BeMnS₂ (I-42d, #122), P = 1.5 GPa; WC; electron effective mass 2.49 m_e
MoCrPt₆ (P4/mmm, #123), (100) biaxial strain, ε = +1%; GGA-PBEsol; density of states within about 0.2 eV of the Fermi level 0.914 states/eV per atom; spin polarisation near the Fermi level 45.27 %; largest spin moment on one atom 3.132 μB; energy relative to the unstrained cell 3.034 meV/atom; mean in-plane stress, positive in tension 3.313 GPa
C28H10F8Se4 (P21/c); r2SCAN+D3(BJ); formation energy -0.24 eV/atom
MgNiN (P4/mmm, #123); MACE-MPA-0 (machine-learned potential); bulk modulus 120 GPa
tetragonal perovskite KNbO₃, (110) biaxial strain, ε = -2%; HSE; volume 12.6 Å³/atom [expt.: unstrained KNbO3 (P4mm): volume = 12.98 Å³/atom (diffraction)]
Ca₆Bi₂O (Fm-3m, #225); GGA-PBEsol; lowest optical phonon at the zone centre (negative if imaginary) 52.49 cm⁻¹
MnFe₂Ge₃ (Cmmm, #65); GGA-PBEsol; lowest optical phonon at the zone centre (negative if imaginary) 135.7 cm⁻¹
VReSe₄ (Cm, #8), P = 2 GPa; PBEsol+DMFT; largest lasting moment of a d shell in the paramagnet 0.109 μB; largest instantaneous moment of a d shell 1.779 μB; mass enhancement of the quasiparticles 1.093
ZnGeO₃ (Pnma, #62); r²SCAN; onset of strong absorption (10 per μm) 4.336 eV; reflectance at 589 nm 12.52 %; refractive index at 589 nm 2.095; extinction coefficient at 589 nm 0.000; refractive index at 193 nm 2.390; extinction coefficient at 193 nm 0.511
LaCuGe (P-6m2, #187); WC; lowest optical phonon at the zone centre (negative if imaginary) 92.15 cm⁻¹
Mg₅Lu (P4/mmm, #123); WC; formation energy -0.01 eV/atom
CaZr2Pt3 (P4/mmm); PET-OMat-S (machine-learned potential); bulk modulus 108 GPa